crystal, symmetry, case, functional, cell volume per atom [Å³/atom], expt.
ZrSi3O8, P-4m2, at 6 GPa, SevenNet-0+D3(BJ) (machine-learned potential), 19.3, -
ordered Ta0.25Nb0.75N, C2, -, MACE-MPA-0 (machine-learned potential), 11.0, -
NaGaTe2, I4/mcm, -, GGA-PBEsol, 27.6, -
cubic CaTiO3, Pm-3m, -, rigid-ion Morse (force field), 11.4, CaTiO3 (Pnma): volume 11.18 Å³/atom (diffraction)
Si2O3H2, R-3, uniaxial [0001] strain of +2.4%, r2SCAN+D3(BJ), 12.1, "unstrained Si2O3H2 (R-3): volume 12.80 Å³/atom (29 K, diffraction)"
LaGa2, P6/mmm, +1.5% equibiaxial strain in (0001), GGA-PBEsol, 23.7, unstrained LaGa2 (P6/mmm): volume 23.79 Å³/atom (diffraction)
B3 beryllium selenide, -, -, rSCAN, 17.1, -
Mg2CuZnO4, P4/mmm, -, GGA-PBEsol, 9.4, -
K2BaSnO4, C2/m, +2.4% equibiaxial strain in (100), SevenNet-l3i5+D3(BJ) (machine-learned potential), 18.0, -
ordered Sn0.2Si0.8C, P3m1, +0.8% equibiaxial strain in (0001), GGA-PBEsol, 11.6, -
MnAuFeO4, Pnma, -, PBE+U, 12.0, -
boron phosphate, P3121, at 15 GPa, PET-OMat-S (machine-learned potential), 8.7, BPO4 (P3121) at ambient pressure: volume 9.48 Å³/atom (diffraction)
LuGaPAs, Pmm2, -, PBE+D3(BJ), 25.8, -
CaCd2, P63/mmc, -, revPBE, 26.3, -
ordered MoS0.5Se1.5, P3m1, -, PET-OMAD-S+D3(BJ) (machine-learned potential), 18.0, -
Au3AgSb, P2/m, -, GGA-PBEsol, 20.2, -